First-principles data

In the lab, AlN (P63mc) shows a volume of 10.43 Å³/atom (diffraction). At the RPBE level, wurtzite AlN (space group P63mc) shows an average volume per atom of 10.8 Å³ per atom.